Simulation summary

Formula; Space group; lab value; Method; Remark; Result
Yb2CdS4 thiospinel; -; -; optB86b-vdW; -; spin moment per Yb atom 0.45 Bohr magnetons
Ba3Ho2P4S16; Pbcn; volume 24.58 Å³/atom (293 K, diffraction); HSE06; -; average volume per atom 25.5 Å^3/atom
Ga4SnSe7; Pc; volume 26.25 Å³/atom (293 K, diffraction); vdW-DF-cx; -; average volume per atom 26.3 Å^3/atom
cubic spinel ZnGa2O4; -; -; r2SCAN+D4; the highest of several; ω_LO(Γ) 676 cm-1
rhombohedral perovskite LaAlO3; -; bulk modulus 190 GPa; vdW-DF3-opt2; -; bulk modulus K 192 GPa
Mn3Si; Fm-3m; a = 5.722 Å (BiF3 type, superstructure cell); PBE0; -; a 6.187 angstrom
half-Heusler NbFeSb; -; -; HSE06; -; "spin moment per Nb atom 0.00 Bohr magnetons; spin moment per Fe atom 0.00 Bohr magnetons"
wurtzite InN; P63mc; formation enthalpy -4.8 kcal/mol, or -0.104 eV/atom (298 K); PBE+D3; -; E_f 0.04 eV/atom
hexagonal Laves phase GdRu2; -; formation enthalpy -0.2249 eV/atom (powder, direct synthesis calorimetry); HSEsol; -; E_f -0.24 eV/atom
Ba2GdInSe5; Cmc21; -; HSE06+D3; -; spin moment per Gd atom 7.00 Bohr magnetons
CuFeS2; I-42d; ordered moment 3.9 μB (chalcopyrite, for Fe); PBEsol; -; spin moment per Fe atom 2.67 Bohr magnetons
BiTeI; P3m1; electronic permittivity 19 (in the basal plane); r2SCAN+rVV10; -; ε_∞ 10.6
Ba6SbB3S12; P21/c; -; optB88-vdW; -; E_f -1.57 eV/atom
CsCl-type RuGa; -; -; PBE; -; magnetic moment per atom 0.00 μB per atom
rock-salt NbC; -; -; PBE+D3; the same as its TO mode, since it is a metal in this method; ω_LO(Γ) 542 cm-1
MoBr3; Pmmn; a = 6.06, b = 11.423, c = 6.595 Å (diffraction, on the paper's own axes); HSE06; -; "a 6.251 angstrom; cell parameter along the b axis 12.880 angstrom; lattice parameter c 7.431 angstrom"
1T-ZrS2; -; -; rVV10; -; average volume per atom 23.1 Å^3/atom
YB6; Pm-3m; Debye temperature 706 K (CaB6-type cubic, single crystal, calorimetric, low-temperature specific heat); r2SCAN; -; "longitudinal elastic wave velocity 8.89 km s⁻¹; S-wave velocity V_S 4.81 km s⁻¹; T_Debye 682 K"
InAlP2; I-42d; -; r2SCAN; -; average volume per atom 22.9 Å^3/atom
Ag5IO6; R-3c; a = 5.937, c = 32.147 Å (diffraction); HSEsol; -; "a 5.849 angstrom; lattice parameter c 32.183 angstrom"
Cs2CuCl4; Pnma; -; r2SCAN; -; "shear modulus of a randomly oriented polycrystal 4.72 GPa; Young's modulus (isotropic average) 12.7 GPa; polycrystalline Poisson's ratio ν 0.346; c11 23.3 GPa; c12 6.9 GPa; c13 10.9 GPa"
FeBr2; P-3m1; ordered moment 4.4 μB (CdI2 type, for Fe, extrapolated to 0 K); revPBE; it relaxed far from the starting structure; spin moment per Fe atom 3.52 Bohr magnetons
Sc5Sn3; P63/mcm; volume 22.85 Å³/atom (diffraction); HSE06; -; average volume per atom 23.3 Å^3/atom
inverse Heusler Fe2CoSi; -; saturation moment per atom 1.248 μB (inverse Heusler Xa (Hg2CuTi type)); r2SCAN0; in its own antiferromagnetic order; magnetic moment per atom 0.00 μB per atom